* As4O2Se3S in P1: rVV10 (remark: doubtful: the cell and its end members may not have kept one structure) energy of mixing from As2OS2 and As2OSe2 in the P1 structure 10.37 meV/atom
* InAlO3 in R3m, #160: PBEsol+D3(BJ) volume 10.9 Å³ per atom
* WReS3Te in P3m1, #156: rVV10 volume 20.0 Å³ per atom
* ZrNbMo4 in P-3m1, #164: DFT-HSE06 energy of formation 0.02 eV per atom
* BaGeAs2O8 in C2/m: G0W0+BSE binding energy of the lowest direct exciton 0.977 eV, energy of the lowest bright exciton 5.620 eV, refractive index at 589 nm with excitons 1.746
* 1T-SnSSe, +1% uniaxial strain along [11-20]: PET-OMAD-S+D3(BJ) (machine-learned potential) (remark: doubtful: it relaxed to a cell whose proportions differ from the given one's by over 8%) volume 22.3 Å³ per atom
* ScRhIn5 in P4/mmm, #123: DFT-r2SCAN density of states within about 0.2 eV of the Fermi level 0.297 states/eV per atom
* Ca4Zr3O10 in I4/mmm, #139: r²SCAN+rVV10 energy of formation -3.42 eV per atom
* In2SnBr2I2 in C2/m, #12: DFT-PBEsol calculated smallest direct gap 1.161 eV
* NaAgF6 in R-3m, #166, at 1.5 GPa: DFT-HSE06 (remark: doubtful: two programs disagree under PBEsol) calculated smallest direct gap 3.582 eV
* HfTi2Au in P4/mmm, #123, on the lattice of HfZr2Au: DFT-PBEsol calculated band gap 0.00 eV
* Lu2CoNi3 in R-3m, #166: DFT-PBEsol transverse speed of sound in a polycrystal 2.288 km/s, elastic Debye temperature 316.6 K
* Cs2Mg2CuAgSe4 in C2/m, #12: DFT (LDA) energy of formation -0.95 eV per atom
* hexagonal tungsten disilicide, +1% biaxial strain in the (10-10) plane: DFT-r2SCAN volume 13.5 Å³ per atom [measured: unstrained WSi2 (I4/mmm): volume 13.48 Å³/atom (diffraction)]
* SrSF6 in C2, #5, on the lattice of BaSF6: DFT (LDA) calculated smallest direct gap 4.458 eV
* La2BiSb in P4/mmm, #123: DFT-PBEsol lowest optical phonon at the zone centre (negative if imaginary) 52.05 cm⁻¹
* BaCaF4 in Cmc21: DFT-PBEsol calculated band gap 6.47 eV
* C2F4 in P21/c: PBEsol+D3(BJ) volume 12.9 Å³ per atom
* Sr2AgHg in Amm2, #38: DFT-r2SCAN energy of formation -0.42 eV per atom
* YW5 in P2/m, #10: DFT-PBEsol calculated band gap 0.00 eV
* rock-salt magnesium selenide in Fm-3m, #225, +3% biaxial strain in the (110) plane: DFT-PBEsol static permittivity 22.2
* elpasolite-type Cs2NaAlF6, +2% biaxial strain in the (001) plane, other dimensions held: HSE06+BSE binding energy of the lowest direct exciton 1.383 eV, refractive index at 589 nm with excitons 1.542
* Cu3In3SeS5 in P31m, #157: DFT-HSE06 density of states within about 0.4 eV of the Fermi level 0.076 states/eV per atom
* Zn5S3SeTe in R3m, +3% biaxial strain in the (10-10) plane: DFT-PBEsol volume 22.2 Å³ per atom
* Rb4RuO4 in C2/m, +2.25% shear strain between [100] and [010]: DFT-HSE06 lowest optical phonon at the zone centre (negative if imaginary) 71.20 cm⁻¹
* PtCuZn4 in C2/m, #12: DFT-r2SCAN resistivity at 300 K 9.3 μΩ cm
* NiPd5 in P-62m, #189: DFT-PBEsol bulk modulus 202 GPa
* HfSn3Zr4C2 in Fmmm, #69: DFT-r2SCAN calculated band gap 0.00 eV
* ordered Ge0.25Si0.75 in P3m1, #156, at 2 GPa: DFT-r2SCAN change in volume -2.067 %
* IrGa2 in Fm-3m: PET-OMAD-S (machine-learned potential) longitudinal speed of sound in a polycrystal 4.055 km/s, transverse speed of sound in a polycrystal 1.673 km/s, elastic Debye temperature 219.3 K
* V4NiPd in Cmmm, #65: SevenNet-l3i5 (machine-learned potential) (remark: without LO-TO splitting) top optical phonon 257 cm⁻¹
* Hf2WSi6 in C222, #21: rMS-RPBEl density of states within about 0.2 eV of the Fermi level 0.223 states/eV per atom